According to r2SCAN, Sn2Ge5Se3Te4 [Cm] (+3% (100) biaxial strain) has a longest Ge bond length in the first coordination shell of 3.746 angstrom.
According to r2SCAN, Cu3Tl2SeS [R3m] (remark: without LO-TO splitting) has a top zone-centre optical mode of 363 cm⁻¹.
At the EAM (force field) level, Al4Ni3Ag [P-4m2] (-0.8% uniaxial strain along [001]) shows a volume of 14.9 Å³ per atom.
According to r2SCAN, Pb6Sn4Se4TeS5 [Pm] has a formation energy per atom of -0.54 eV per atom.
At the HSE06+BSE level, ZrGe2O6 [P-31m] shows a binding energy E_bind of the lowest momentum-direct exciton of 0.763 eV, a lowest dipole-allowed exciton energy of 4.784 eV and a real part of the complex refractive index at 589 nm with excitonic effects of 2.081.
At the BEEF-vdW level, TaRh2Al [P4/mmm] (-2% uniaxial strain along [110]) shows an electronic density of states near the Fermi level (within about 0.2 eV) of 0.522 states/eV per atom, an average vF of 5.756 10⁵ m/s, a strain energy Es of 4.144 meV per atom and a uniaxial stress (+ tensile, − compressive) of -4.343 GPa.
According to r2SCAN+rVV10, Sn2NiF6 [P-3] (FM state) has a formation energy per atom of -2.30 eV per atom.
At the r2SCAN level, Zr3CuN [Cmcm] shows an electronic density of states near the Fermi level (within about 0.2 eV) of 0.650 states/eV per atom, a GH of 74.70 GPa, an isotropic Young's modulus in the Voigt–Reuss–Hill (VRH) scheme of 192.7 GPa, a VRH Poisson's ratio of 0.290, a longitudinal acoustic velocity (polycrystalline average) of 5.984 km s⁻¹ and a polycrystalline shear wave velocity of 3.257 km s⁻¹.
At the rev-vdW-DF2 level, Hf2NbSe3Te3 [P3m1] (+2% (0001) biaxial strain, out-of-plane dimension fixed) (remark: doubtful) shows a strain energy Es of 7.650 meV per atom.
According to MACE-MPA-0 (machine-learned potential), Hf2ReMn3 [R-3m] has a formation energy per atom of -0.34 eV per atom.
At the HSE06 level, GaAl4As4Sb [Imm2] shows an a-axis length of 4.083 angstrom, a b of 4.083 angstrom, a lattice parameter c of 28.81 angstrom, a density ρ of 4.143 g/cm3, an average nearest-neighbor distance of 2.485 angstrom and a minimum first-shell coordination distance d_min of As of 2.469 angstrom.
According to r2SCAN, α-NiMoO4 [C2/m] (+1.6% biaxial strain in the (100) plane) has a largest atomic spin magnetic moment of 1.665 μ_B, a strain energy Es of 4.272 meV per atom and a mean biaxial stress (tension positive) of 3.471 GPa. Experimentally, unstrained NiMoO4 (C2/m) has an ordered moment of 1.62 μB (for Ni, 1.5 K, neutron powder diffraction).
At the PET-OMat-S (machine-learned potential) level, Ni4AgCuAl2 [R-3m] shows a stiffness matrix element C11 of 249.8 GPa, a stiffness matrix element C12 of 124.4 GPa, a stiffness matrix element C13 of 104.7 GPa, a stiffness matrix element C33 of 241.5 GPa and a stiffness matrix element C44 of 27.26 GPa.
According to PBEsol+SOC, HfWSiGe [P21/m] has an electronic density of states near the Fermi level (within about 0.2 eV) of 0.437 states/eV per atom.
At the r2SCAN level, CsInTe [Cmcm] shows a density ρ of 4.826 g/cm3, an average nearest-neighbor distance of 3.257 angstrom, an a-axis length of 4.587 angstrom, a b of 19.97 angstrom, a lattice parameter c of 5.640 angstrom and an average Cs-site bond length (8 nearest neighbors) of 3.930 angstrom.
According to EAM (force field), WTa [Cmm2] has a volume of 16.8 Å³ per atom.
At the EAM (force field) level, Co2AgCu2 [I4mm] shows a volume of 12.9 Å³ per atom.
At the SevenNet-l3i5 (machine-learned potential) level, K2Ti4O9 (potassium tetratitanate) [C2/m] (under uniaxial strain of -2.4% in the [010] direction) shows a strain energy Es of 3.899 meV per atom and a uniaxial stress (+ tensile, − compressive) of -3.740 GPa.
According to MACE-MPA-0 (machine-learned potential), CrPt6Al [P4/mmm] (remark: without LO-TO splitting) has a top zone-centre optical mode of 240 cm⁻¹.
At the GAM level, ScFeCo [Imma] (remark: doubtful: it includes the strain energy of another functional's geometry) shows a formation energy per atom of -0.12 eV per atom.
At the M06-SX level, Zn2CrSe4 [P-42m] shows a largest atomic spin magnetic moment of 2.771 μ_B.
At the AK13 level, ZnInAsSe [R3m] (+4.5% (0001) biaxial strain) shows a median of the energy distribution of optical transitions of 4.367 eV.
At the MS-B86bl level, CdPbSeTe [P4/nmm] shows a median of the energy distribution of optical transitions of 2.264 eV.
At the optB86b-vdW level, Co8BC3 [C2/m] (FM state) shows an electronic density of states near the Fermi level (within about 0.4 eV) of 1.107 states/eV per atom, a spin polarization around the Fermi energy of -1.31 % and a largest atomic spin magnetic moment of 0.017 μ_B.